Computed values

HSEsol predicts that LiCuCdGeS4 [I-4] has a calculated energy band gap of 2.56 eV. r²SCAN gives CsNb5O13 [C2/m] a cell volume per atom of 15.7 Å^3/atom. r²SCAN gives TcCu48Ge7 [Pmm2] a density ρ of 9.06 g/cm^3, an energy relative to the most stable decomposition products of 42 meV per atom, a cohesive energy (E_coh) of 3.90 eV/atom and a DOS at the Fermi level of 0.30 per eV per atom. r²SCAN predicts that CoAs [P63/mmc] has a cell volume per atom of 13.5 Å^3/atom. When CoAs (Cmcm) is measured, the volume is 13.43 Å³/atom (diffraction). r2SCAN+rVV10 gives BaCa2Te3 [P-3m1] a total magnetic moment per atom of 0.00 μB per atom. r2SCAN+rVV10 gives SrPmCdF7 [P-1] a cell volume per atom of 13.5 Å^3/atom. r2SCAN+rVV10 gives RbNaSr3Ir8Si8 [I4mm] a ΔE_f of -0.80 eV/atom. HSE06 predicts that NaLiGd2Mg2Si2O8F4 [I41/acd] has a calculated energy band gap of 6.43 eV. r²SCAN predicts that Zn3Sn(CN2)4 [C2] has a density ρ of 3.59 g/cm^3, an energy relative to the most stable decomposition products of 99 meV per atom and a cohesive energy (E_coh) of 4.79 eV/atom. PBEsol gives Ru5ZnAl7 [I4mm] a total magnetic moment per atom of 0.00 μB per atom. r²SCAN gives Ga(OH)2Cl [P21/c] a shear modulus G of 15 GPa and a Young's modulus of 38 GPa. r²SCAN gives Hg2CdZnS4 [I-42m] a density ρ of 6.10 g/cm^3, an energy relative to the most stable decomposition products of 24 meV per atom and a cohesive energy (E_coh) of 2.45 eV/atom. r²SCAN predicts that Mo3Te3S [R-3] has a shear modulus G of 12 GPa and a Young's modulus of 32 GPa. DD-r2SCANH with spin-orbit coupling predicts that PdGa5Al3O14 [Cm] has a DD-r²SCANH E_g(min. direct) − E_g(fundamental) of 0.11 eV. HSE06 predicts that TaNb7O20 [Immm] has a calculated E_g (direct) of 3.20 eV. r2SCAN+rVV10 gives the (0001) surface of KTh2Ga2Ge2N2 [R-3m] a surface energy of 0.55 J m-2.